Calculated properties

## CsAgI₂ (space group I4̄2d, #122)
r2SCAN+rVV10 results
formation energy: -1.01 eV per atom

## TlUO₃ (space group Fd3̄m, #227)
r²SCAN results
formation energy: -2.75 eV per atom

## Na₅Hg₃ (space group C2/m, #12)
GGA-PBE results
formation energy: -0.21 eV per atom

## Rb₃Ag₃P₂ (space group R3̄m, #166)
r²SCAN results
formation energy: -0.40 eV per atom

## Lu(OH)Br₂ (space group P1̄, #2)
r2SCAN+D4 results
formation energy: -2.11 eV per atom

## Li₃Eu₄As₃F₂ (space group R3m, #160)
r²SCAN results
formation energy: -1.88 eV per atom

## U₅ON₃ (space group P2₁/m, #11)
r²SCAN results
formation energy: -1.56 eV per atom

## HoAlS₃ (space group R32, #155)
r2SCAN+rVV10 results
formation energy: -1.72 eV per atom

## CrNiB (space group Cmcm), no spin
r²SCAN results
formation energy: -0.20 eV per atom

## YbLu₂Te₄ (space group C2/m, #12)
r2SCAN+rVV10 results
formation energy: -1.64 eV per atom

## Na₂Fe₃O₆ (space group C2/m, #12)
r²SCAN results
formation energy: -1.65 eV per atom

## tetragonal CsO₂ (space group I4/mmm, #139)
r²SCAN results
formation energy: -0.93 eV per atom
measured: formation enthalpy -289.5 kJ/mol, or -1 eV/atom (single crystal, 298 K)

## LiScS₂ (space group R3̄m, #166)
r2SCAN+rVV10 results
formation energy: -2.04 eV per atom

## YIrPtGa₂ (space group P4/nmm, #129)
GGA-PBE results
formation energy: -0.85 eV per atom

## Na2SeI6 (space group R-3)
r2SCAN+rVV10 results
formation energy: -0.62 eV per atom

## NaAg2 (space group Fd-3m)
GGA-PBE results
formation energy: -0.10 eV per atom

## Co3CrO5(OH)3 (space group Pm)
r²SCAN results
formation energy: -1.40 eV per atom

## Cs2O (space group P21/c)
r2SCAN+rVV10 results
formation energy: -1.16 eV per atom
measured: Cs2O (R-3m): formation enthalpy -345.9 kJ/mol (298 K, thermochemical tables)

## Cs2KCeI6 (space group I4/m)
r2SCAN+U results
formation energy: -1.77 eV per atom

## Sr₂LaN₂ (space group P6₃/mmc, #194)
r2SCAN+rVV10 results
formation energy: -1.06 eV per atom

## LaMoN₃ (space group R3c, #161)
r2SCANh results
formation energy: -1.08 eV per atom

## CoBe₃ (space group Pm3̄n, #223)
r²SCAN results
formation energy: 0.06 eV per atom

## NbOsSb (space group F4̄3m, #216)
GGA-PBE results
formation energy: -0.25 eV per atom

## LiTaRhIn (space group F-43m)
r²SCAN results
formation energy: -0.41 eV per atom